DFT results

Compound & Symmetry & Case & Theory & Remark & Volume [Å³/atom] & lab value \\
\hline
copper indium sulfide (CuInS$_{2}$) & R3m, No. 160 & - & r²SCAN & - & 21.2 & CuInS2 (I-42d): volume 21.04 Å³/atom (diffraction) \\
Rb2Mg2AsSb & P4mm & - & r²SCAN & - & 31.4 & - \\
Hf$_{2}$GeAs$_{3}$ & P-4m2, No. 115 & - & r²SCAN & - & 18.6 & - \\
SnGe4S2Se3 & R3m & - & HSE06 & - & 23.3 & - \\
Ta4Nb4NiPd3 & I4mm & at 6 GPa & rMS-RPBEl & - & 16.0 & - \\
Cu₃CeBi₂ & P3̄m1 & - & HISS & - & 21.7 & - \\
Al$_{4}$N$_{2}$AsSb & Pmm2, No. 25 & - & PET-MAD-S 1.6 (machine-learned potential) & - & 16.5 & - \\
Nb$_{4}$Se$_{7}$S & P3m1, No. 156 & - & GFN1-xTB (tight binding) & doubtful: it relaxed to a cell whose proportions differ from the given one's by over 8% & 17.1 & - \\
α-arsenic & - & - & PET-OMAD-S (machine-learned potential) & - & 20.7 & volume 21.53 Å³/atom (diffraction) \\
CaAuAs & P-6m2 & +3% uniaxial strain along [1-100] & HSE06 & - & 23.2 & - \\
CuGaSeTe & Cc & - & r²SCAN & - & 24.5 & - \\
defect chalcopyrite magnesium gallium selenide & - & - & PBEsol & - & 24.9 & - \\
LiZn$_{2}$GaS$_{4}$ & I-42m, No. 121 & external pressure of 15 GPa & LDA & - & 16.1 & - \\
V8Au & I4/mmm & -1% biaxial strain in the (001) plane & r²SCAN & - & 13.5 & - \\
Cd$_{6}$S$_{2}$Te$_{3}$Se & Cm, No. 8 & - & Stillinger-Weber (force field) & - & 29.7 & - \\
AcAgOSe & P4/nmm & +1.5% biaxial strain in the (110) plane & PBEsol & - & 20.8 & - \\
RuCoAl & Cmcm, No. 63 & under biaxial strain of +0.8% in the (001) plane & r2SCAN+rVV10 & - & 12.9 & - \\
BaFe$_{2}$C$_{2}$ & I4/mmm, No. 139 & - & PET-OMat-S (machine-learned potential) & - & 14.2 & - \\
ZrTiW$_{2}$N$_{2}$ & Amm2, No. 38 & - & optPBE-vdW & - & 13.4 & - \\
KLiWO4 & I-4 & - & PBEsol & - & 17.1 & - \\
SrYAl$_{4}$ & F-43m, No. 216 & under biaxial strain of -0.5% in the (110) plane & r2SCAN+SOC & - & 21.5 & - \\
YScAg$_{4}$ & C2/m, No. 12 & - & r²SCAN & - & 19.9 & - \\
indium monosulfide (InS) & Pnnm, No. 58 & - & HSE06 & - & 25.4 & volume 23.29 Å³/atom (diffraction) \\
AuPd$_{4}$ & I4/mmm, No. 139 & - & HSEsol & - & 15.0 & - \\
Ba$_{4}$H$_{4}$At$_{3}$Cl & I4mm, No. 107 & - & optB88-vdW & - & 30.1 & - \\
WAlO4 & Cmmm & +1.2% biaxial strain in the (010) plane & rSCAN & - & 10.0 & unstrained WAlO4 (C2/m): volume 9.78 Å³/atom (diffraction) \\
Ba$_{2}$SrCu$_{6}$Ga$_{3}$ & C2/m, No. 12 & - & r2SCAN+SOC & - & 21.9 & - \\
Zn3Be3Se5Te & P3m1 & - & r2SCAN+SOC & - & 20.9 & - \\
MnIr & Pmma, No. 51 & - & r²SCAN & - & 13.7 & MnIr (P4/mmm): volume 13.53 Å³/atom (diffraction) \\
W$_{2}$TaMo$_{3}$ & P4mm, No. 99 & - & TM & - & 16.0 & - \\
MgZn$_{6}$Se$_{6}$Te & R3m, No. 160 & - & r²SCAN & - & 24.1 & - \\
In$_{4}$GaAsSb$_{4}$ & Imm2, No. 44 & under biaxial strain of +2.4% in the (001) plane & PBEsol & - & 32.7 & - \\